DFT results

- TaMnB2 [Amm2]: r2SCAN meta-GGA magnetization M 0.6 μB per atom
- Ge7Si5 [Cm]: Tersoff (force field) (remark: without LO-TO splitting) highest-frequency Γ mode without LO–TO splitting 504 1/cm
- In2O3 [Pnma]: DFT (PBE) atomic volume 13 Å3/atom [experiment: In2O3 (R-3c): volume = 12.61 Å³/atom (diffraction)]
- platinum cobalt silicide PtCo3Si4 [Amm2], shear strain of +1.12% between the [100] and [001] directions: DFT (PBEsol) mean nearest-neighbour (NN) spacing 2.333 Å, shortest Si nearest-neighbour distance 2.300 Å, maximum distance from Si to its first-shell neighbors 2.830 Å
- tantalum tungsten vanadium carbide Ta3WVC5 [R3m]: r2SCAN meta-GGA near-Fermi-level density of states (DOS, window half-width ≈ 0.2 eV) 0.407 states/eV per atom
- copper(II) bromide (CuBr2) [P4/mmm]: PBE+D3(BJ) crystal density 4.172 g cm⁻³, mean nearest-neighbour (NN) spacing 2.398 Å, unit-cell parameter a 4.797 Å, unit cell dimension c 3.864 Å, ⟨d⟩ from the Br site to its 2 NNs 2.398 Å [experiment: CuBr2 (monoclinic, C2/m): density = 4.77 g/cm³ (298 K)]
- rock-salt tantalum nitride: DFT (PBEsol) average vF 10.02 10⁵ m/s
- TiZrS2Se2 [P3m1]: PBE+D3(BJ) incompressibility 38 GPa
- Ru-Rh-Co compound RuRhCo2 [P4/mmm]: PW91 (remark: doubtful: it includes the strain energy of another functional's geometry) formation energy 0.2 eV per atom
- fcc silver: rSCAN near-Fermi-level density of states (DOS, window half-width ≈ 0.2 eV) 0.257 states/eV per atom, average vF 14.72 10⁵ m/s, G_VRH 30.92 GPa, Young's modulus (Voigt–Reuss–Hill average) 84.55 GPa, c11 127.9 GPa, c12 95.16 GPa [experiment: shear modulus = 28.6 GPa, Young's modulus = 76 GPa (fcc, 293 K), C11 = 120 GPa (fcc, single crystal, 298 K), C12 = 93.67 GPa (fcc, single crystal, 300 K)]
- anatase titanium dioxide, biaxial ε∥ = +2.4%, (001) plane: DFT (PBEsol) conduction-band effective mass 0.56 mₑ [experiment: unstrained TiO2 (anatase, I41/amd): electron mass = 1 m_e (smallest effective mass, slightly oxygen-deficient)]
- quaternary Heusler MnCoNiSn: rVV10 magnetization M 1.2 μB per atom [experiment: saturation moment per atom = 1.2 μB (5 K, magnetisation isotherm to 50 kOe)]
- Ga3P2As [P3m1]: HSE06@PBE computed electronic band gap 2.0 eV
- alpha-stannous pyrophosphate [P2_1/c], -1.5% biaxial (001) strain at constant perpendicular cell length: DFT (PBEsol) strain-induced change in total energy 2.570 meV/atom, direction-averaged in-plane stress σip (positive for tension) -1.424 GPa
- CdHgCu4Si2Se8 [Pm]: DFT (PBEsol) ⟨d⟩ from the Hg site to its 4 NNs 2.672 Å
- 3R-gallium selenide, biaxial ε∥ = -0.75%, (0001) plane: rVV10 atomic volume 25 Å3/atom [experiment: unstrained GaSe (P63/mmc): volume = 24.24 Å³/atom (diffraction)]
- barium tin zirconium oxide Ba4SnZr5O15 [Cmmm]: MACE-MPA-0 (machine-learned potential) atomic volume 15 Å3/atom
- MnAuAl4 [I422]: optB88-vdW magnetization M 0.3 μB per atom
- 4H diamond (carbon) [P6_3/mmc]: AM05 atomic volume 6 Å3/atom [experiment: C (Fd-3m): volume = 5.67 Å³/atom (303 K, diffraction)]
- zirconium trichloride (ZrCl3) [P6_3/mcm], biaxial ε∥ = +1.6%, (0001) plane: r2SCAN meta-GGA computed electronic band gap 0.0 eV
- cinnabar cadmium telluride [P3_121], constrained to the HgTe lattice: HSE06@PBE computed electronic band gap 0.9 eV [experiment: unstrained CdTe (phase not stated): band gap = 1.5 eV (rounded value)]
- lead tin hafnium sulfide Pb2SnHfS6 [Amm2]: DFT (PBEsol) atomic volume 25 Å3/atom
- magnesium antimonide Mg2Sb [Fm-3m], constrained to the Mg2Pb lattice: WC near-Fermi-level density of states (DOS, window half-width ≈ 0.2 eV) 0.662 states/eV per atom, average vF 7.750 10⁵ m/s
- yttrium scandium gallium oxide YScGa2O6 [P2_1/c]: DFT-LDA directionally averaged hole effective mass (harmonic mean) 1.128 mₑ
- MnGeO3 [R3c], at 7.5 GPa: PBEsol+U (remark: not the ground state) magnetization M 1.0 μB per atom
- silver nitrite (AgNO2) [Imm2], +1.2% axial strain in the [100] direction: PET-MAD-S 1.6+D3(BJ) (machine-learned potential) strain-induced change in total energy 0.109 meV/atom, σ_uniaxial (tensile > 0) 0.263 GPa
- boron phosphide (BP) [F-43m], constrained to the BAs lattice: r2SCAN+rVV10 computed Eg (direct) 3.409 eV [experiment: BP (F-43m): smallest direct gap = 4.25 eV (film, photo- and electroreflectance)]
- Ni4GeSi3 [R3]: SevenNet-0 (machine-learned potential) lowest q = 0 optical phonon frequency ν_opt (minus sign if imaginary) 93.53 1/cm
- magnesium lead phosphide Mg2PbP2 [P-4m2]: DFT (PBE) crystal density 4.741 g cm⁻³, mean nearest-neighbour (NN) spacing 2.714 Å, unit-cell parameter a 3.769 Å, unit cell dimension c 7.836 Å, ⟨d⟩ from the Mg site to its 5 NNs 2.711 Å
- InV4AlO8 [C2/m]: PBE+U formation energy -2.5 eV per atom
- 2H-tin disulfide, uniaxial strain ∥ [11-20]: -3%, transverse dimensions constant: PBE+D3(BJ) mean nearest-neighbour (NN) spacing 2.558 Å, shortest Sn nearest-neighbour distance 2.558 Å, maximum distance from Sn to its first-shell neighbors 2.590 Å
- calcium iron tungsten oxide Ca4FeWO8 [Cmmm]: r2SCAN meta-GGA magnetization M 0.0 μB per atom